tetragonal TaNi₆Ga(111) slab (P4/mmm), non-spin-polarized
functional: r2SCAN
electron work function: 4.72 eV

molybdenite (MoS₂) (P6₃/mmc)
functional: evGW0 from r2SCAN
minimum direct band gap (evGW0): 2.11 eV

monoclinic Be₃₅TcO₃₆ (Cm)
functional: r2SCAN
modulus of rigidity (G): 136 GPa
Young modulus: 338 GPa

Ba6AgO2 (R-3)
functional: r2SCAN+rVV10
average volume per atom: 38.1 A^3/atom

monoclinic Ca₂BeN₂ (C2/m)
functional: r2SCAN
net spin moment: 0.00 μB/atom

ZnSnBi2 (I-42d)
functional: r2SCAN+rVV10
modulus of rigidity (G): 19 GPa
Young modulus: 49 GPa

triclinic Zn₁₆ZrGe₈Si₇N₃₂ (P1)
functional: r2SCANh
net spin moment: 0.00 μB/atom

trigonal Sr₁₇Cu₁₈CdP₁₈ (P3̄m1)
functional: HSE06
ΔEf: -0.88 eV/atom

InSbSe (R-3m)
functional: optB86b-vdW
average volume per atom: 31.9 A^3/atom

Rb2Te3 (Pnma)
functional: an optimally tuned hybrid with spin-orbit coupling
calculated bandgap energy: 1.75 eV

tetragonal YZnAsO (P4/nmm)
functional: HSE06
net spin moment: 0.00 μB/atom

tetragonal GaOF (P4₁2₁2)
functional: HSE06
ΔEf: -2.32 eV/atom

tetragonal TiRh₈(301) slab (I4/mmm)
functional: r2SCAN
remark: on (301), C next to Rh, H to Rh and Ti
DFT-r2SCAN energy of side-by-side CH₄ dissociation products: -0.41 eV

orthorhombic HfTaN₃ (Pnma)
functional: r2SCAN, harmonic
min. optical phonon freq. at Γ (DFT-r2SCAN, neg. if imag.): 83 cm-1
r2SCAN maximum zone-center phonon frequency without the nonanalytic correction: 778 cm-1
lowest wavenumber of the cell-doubling phonons calculated with r2SCAN (negative if imaginary): 61 cm-1
most negative vibrational frequency with the r2SCAN meta-GGA (0 if all frequencies are real): 0 cm-1
ω_max (r2SCAN): 778 cm-1
phonon DOS centroid (r2SCAN): 394 cm-1

rhombohedral Sr₃FeRhO₆ (R3̄c)
functional: r2SCAN
remark: the magnetic order is undecided
net spin moment: 0.45 μB/atom

monoclinic Cu₂GeS₃
functional: r2SCAN+rVV10
net spin moment: 0.00 μB/atom

monoclinic InGa₃O₆ (Cm)
functional: r2SCAN
energy of the self-trapped hole level above the valence band maximum: 2.02 eV
stabilisation energy of the self-trapped hole relative to the delocalised hole: 0.81 eV

calcite-type GaBO₃
functional: r2SCAN+rVV10
ΔEf: -2.40 eV/atom

orthorhombic ZnInON (Pca2₁)
functional: r2SCAN+rVV10
ρ: 6.44 g/cm3
decomposition energy (negative if stable): 33 meV/atom
E_coh per atom: 3.87 eV/atom

orthorhombic YTiO₃
functional: r2SCAN
net spin moment: 0.20 μB/atom
lab value: saturation moment per atom 0.168 μB (orthorhombic GdFeO3-type perovskite, single crystal, 5 K, SQUID magnetometry)

monoclinic Y₆Te₅Se (C2/m)
functional: r2SCAN
modulus of rigidity (G): 31 GPa
Young modulus: 79 GPa

monoclinic LaMg₁₁Cd (C2/m)
functional: r2SCAN
ΔEf: -0.10 eV/atom

orthorhombic ZnGaSbTe (Pmn2₁), elements: metals
functional: r2SCAN+rVV10
formation energy E_f of the most favorable swap defect between two different elements: 0.50 eV

rhombohedral Sc₃GaO₆ (R3̄)
functional: r2SCAN
net spin moment: 0.00 μB/atom

Gd3B2N4 (Immm), neutral N vacancy, N-rich
functional: r2SCAN
formation energy E_f: 3.26 eV

orthorhombic SrSn₂O₃ (Pcca)
functional: r2SCAN
ΔEf: -1.97 eV/atom

cubic Li₂PdSb (F4̄3m)
functional: r2SCAN+rVV10
average volume per atom: 15.8 A^3/atom

orthorhombic Ho₂TeS₂ (Immm)
functional: r2SCAN
low-frequency dielectric constant: 13.7

CaZnF4 (I41/a)
functional: r2SCAN+rVV10
remark: with a line 91% as strong at 292 cm⁻¹
phonon frequency with the largest IR intensity: 422 cm-1

TiNb4C4 (C2/m), (31-2) surface, sites: 1
functional: RPA, on RPBE's structures
adsorption energy ΔE_ads of H at the random-phase approximation (RPA) level: -0.83 eV

monoclinic Ca₈Y₇Bi₈GaSe₃₂ (Cm)
functional: r2SCAN
ρ: 5.36 g/cm3
decomposition energy (negative if stable): 44 meV/atom
E_coh per atom: 4.13 eV/atom

Ba2Ir3O8 (C2/m), (100) surface
functional: r2SCAN
adsorption energy E_ads of H at the r2SCAN level: -0.38 eV
energy of adsorption of CH₃ (r²SCAN meta-GGA): 1.12 eV
r²SCAN adsorption energy difference ΔE_H − ΔE_CH₃: -1.50 eV